First-principles data

hybrid DFT (HSE06) run on cubic palladium diselenide, rhenium at the palladium position (Re_Pd), site fraction 1/8 finished: density of states within about 0.4 eV of the Fermi level = 0.419 states/eV per atom
DFT (PBEsol) run on Fe3RhCo2 (P4/mmm), (110) surface, 8.1 Å film finished: density of states within about 0.2 eV of the Fermi level = 0.708 states/eV per atom, spin polarisation near the Fermi level = -55.97 %, largest spin moment on one atom = 3.063 μB
DD-PBE0 run on ZnLi2GeSe4 (Pc), bromine at the selenium position (Br_Se) (site 3 of 4), site fraction 1/16 (remark: doubtful) finished: calculated widest gap near the Fermi level = 1.369 eV; vs observed: undoped ZnLi2GeSe4 (Pc): band gap 2.5 eV (powder, diffuse reflectance)
PET-OMAD-S (machine-learned potential) run on Hg2AgPd4Ta2 (C2/m) finished: volume = 16.3 Å³/atom
rev-vdW-DF2 run on NbSn2Te2S2Se2 (Cm) finished: density of states within about 0.4 eV of the Fermi level = 0.341 states/eV per atom
optB86b-vdW+U run on Co2SmB2 (I4/mmm) finished: net moment = 1.19 μB/atom
PBEsol+DMFT run on LaRhPF (P4/nmm), neutral La-on-Rh antisite, 32-atom cell finished: largest lasting moment of a d shell in the paramagnet = 0.064 μB, largest instantaneous moment of a d shell = 1.217 μB
DFT (PBEsol) run on CuCoS2 (R-3m), (11-20) surface, 14.9 Å film finished: work function = 5.40 eV
DFT (r2SCAN) run on Co2Ga2Ge (P-3m1) finished: lattice constant a = 3.953 Å, lattice constant c = 4.907 Å, density = 8.250 g/cm³, mean distance to the nearest neighbour = 2.402 Å, shortest distance between two atoms = 2.379 Å
DFT (r2SCAN) run on AlZn4Au3Sr2 (P-4m2), neutral missing strontium atom (v_Sr), supercell of 30 atoms finished: density of states within about 0.4 eV of the Fermi level = 0.394 states/eV per atom
DFT (r2SCAN) run on VYSe4 (I41/a) (remark: doubtful: the cell is unstable against strain in DFT) finished: shear modulus (Hill average) = 14.31 GPa, Young's modulus (Hill average) = 39.85 GPa, elastic constant C11 = 96.60 GPa, elastic constant C12 = 53.19 GPa, elastic constant C13 = 46.68 GPa, elastic constant C33 = 77.40 GPa
DFT-LDA run on AcHO2 (P21/m), (100) surface, 17.3 Å film finished: calculated band gap = 2.86 eV
MACE-MPA-0 (machine-learned potential) run on In2Pd (Fm-3m) finished: shear modulus (Hill average) = 22.66 GPa, Young's modulus (Hill average) = 61.09 GPa, elastic constant C11 = 88.86 GPa, elastic constant C12 = 56.00 GPa, elastic constant C44 = 28.10 GPa, Poisson's ratio (Hill average) = 0.348
DFT-LDA run on NiMnN2 (I-42d) finished: density of states within about 0.4 eV of the Fermi level = 0.707 states/eV per atom
hybrid DFT (HSE06) run on ZrLa7 (Fm-3m), calcium at the lanthanum position (Ca_La) (next to 12 La), site fraction 1/28 finished: density of states within about 0.4 eV of the Fermi level = 1.269 states/eV per atom
HSE06+D3(BJ) run on Mo9Nb3S6AsSe17 (P31m) finished: density of states within about 0.4 eV of the Fermi level = 0.262 states/eV per atom
DFT (PBEsol) run on AlGa4PSb4 (Imm2), (100) face, 6.4 Å slab finished: surface energy = 0.64 J/m2
r2SCAN+rVV10 run on calcium metagermanate perovskite (Pnma), chromium at the germanium position (Cr_Ge), site fraction 1/8 finished: net spin moment of the cell = 2 μB, largest spin moment on one atom = 1.761 μB
hybrid DFT (HSE06) run on AuAg2In (I4/mmm), (100) surface, 4.1 Å film (remark: doubtful) finished: work function = 4.16 eV
SOGGA run on CoLi2GeS4 (Pc) finished: largest spin moment on one atom = 2.221 μB
DFT (PBEsol) run on YbSn3 (Pm-3m), (111) surface, 10.7 Å film finished: surface energy = 0.60 J/m2
DFT (r2SCAN) run on BaSrTiSnO6 (F-43m) finished: density = 6.185 g/cm³, mean distance to the nearest neighbour = 2.154 Å, lattice constant a = 8.060 Å, mean distance from Ba to its 12 nearest neighbours = 2.850 Å, mean distance from Sr to its 12 nearest neighbours = 2.850 Å
MS0 run on In3GaP3As (P3m1), neutral As vacancy, 32-atom cell (remark: doubtful: the moment doesn't fit the electron count, so bands are partly filled on this k-mesh) finished: calculated gap between filled and empty levels = 0.000 eV
MACE-MPA-0 (machine-learned potential) run on Zn5Pd4Zr (P4/mmm) finished: energy of formation = -0.51 eV/atom
HISS run on Ga2SeS, neutral Se-on-Ga antisite (next to 1 Ga, 1 S and 2 Se) in a sheet, 32-atom cell (remark: doubtful) finished: ionization energy = 6.22 eV
r2SCAN+rVV10 run on PtTeCl2 (P21/m), bismuth at the platinum position (Bi_Pt), site fraction 1/8 finished: net spin moment of the cell = 1 μB, largest spin moment on one atom = 0.366 μB
hybrid DFT (HSE06) run on UBi2O6 (P-3m1), (11-20) surface, 3.9 Å film finished: electron affinity = 3.08 eV
HISS run on AuCs3Ge4 (Pmmn), (100) face, 17.8 Å slab (remark: doubtful: it includes the strain energy of another functional's geometry) finished: surface energy = 0.28 J/m2
r2SCAN+D3(BJ)-ATM run on W2Nb2S7Te (P3m1), scandium at the tungsten position (Sc_W) (site 2 of 2), site fraction 1/6 finished: density of states within about 0.4 eV of the Fermi level = 0.504 states/eV per atom
PET-OMAD-S (machine-learned potential) run on Zn2Ca3Ge4 (C2/m), (010) face, 8.4 Å slab finished: surface energy = 0.83 J/m2
DFT (r2SCAN) run on Sc4Si3 (I-43d), neutral B interstitial, 28-atom cell finished: largest shift of a host atom = 0.352 Å
MACE-MPA-0 (machine-learned potential) run on ZnCuHfMg (F-43m), neutral antisite hafnium on the copper sublattice (Hf_Cu), 32-atom simulation cell, with respect to the elemental phases finished: defect formation energy = 1.91 eV